Computed values

When SrCuO2 [Cmcm] (+3.38% shear strain between [001] and [100]) is calculated with DFT (r2SCAN), the calculated VBM–CBM gap is 0.00 eV. Experiment gives SrCuO2 (Cmcm) an optical gap of 1.42 eV (roughly, for light polarised along the Cu–O chains, at 300 K, by optical absorption and photoreflectance, on a single crystal).
We ran PET-OMAD-S (machine-learned potential) on ordered TaW4.5Mo0.5 [P-3m1, #164] (-0.8% (11-20) biaxial strain) and found that its atomic volume is 15.8 Å³ per atom.